Calculations on Al₃B₅As₈ (space group Cm, monoclinic) with PET-MAD-S 1.6 (machine-learned potential) yield an elastic Debye temperature of 461.4 K. Calculations on NbWSi4 (space group F222) with DFT-LDA (remark: doubtful: it includes the strain energy of another functional's geometry) yield a formation energy of -0.44 eV per atom. With HSE06@PBE, we obtain for Mg₃AsH₃ (space group Pm-3m, cubic) a theoretical smallest direct gap of 3.150 eV. With GGA-PBE, we obtain for GaFeO₃ (space group R-3, rhombohedral) a magnetic moment of 0.00 μB per atom. In experiments on GaFeO3 (orthorhombic Pc2_1n, Pna21), the saturation moment per atom is 0.09 μB (ceramic, 5 K, vibrating sample magnetometry).